| compound | space group | system | functional | result | experiment |
|---|---|---|---|---|---|
| MgIr2Si | Fm-3m | - | vdW-DF-cx | volume 14 Å³/atom | - |
| RuIr | P-6m2 | -0.5% biaxial strain in the (10-10) plane | PBE | density of states within about 0.2 eV of the Fermi energy 0.908 states/eV per atom; average Fermi velocity 5.405 10⁵ m/s; strain energy 1.611 meV/atom; average in-plane normal stress (+ tensile, − compressive) -3.586 GPa | - |
| AgB3P3 | Pm | - | PET-OMAD-S (machine-learned potential) | volume 17 Å³/atom | - |
| Sn3GeO8 | Immm | - | r2SCAN | cell parameter a 6.254 Å; unit-cell parameter b 6.617 Å; cell parameter along the c axis 6.635 Å; ρ 6.734 g/cm³; average distance from each atom to its closest neighbor 1.965 Å; minimum first-shell distance around Ge 1.914 Å | - |
| Ta3VO10 | Pm | +2% axial strain in the [100] direction | PBE | strain energy 2.881 meV/atom; σ (uniaxial, tension positive) 3.370 GPa | - |
| Fe2SbTe | P-6m2 | - | HSE06 | largest local magnetic moment (spin contribution) 2.526 μ_B | - |
| CsCu2Br3 | Cmcm | under 2 GPa | PBEsol | calculated direct band gap 1.488 eV | CsCu2Br3 (Cmcm) at ambient pressure: optical gap 3.89 eV (powder, photoluminescence excitation peak at room temperature) |
| spinel manganese ferrite | - | - | PBEsol | density of states within about 0.4 eV of the Fermi energy 0.480 states/eV per atom; spin polarization near EF -70.69 %; largest local magnetic moment (spin contribution) 3.671 μ_B | ordered moment 4.6 μB (spinel, for Mn, 4.2 K, tetrahedral A-site average, about 81% Mn, rest Fe, neutron diffraction) |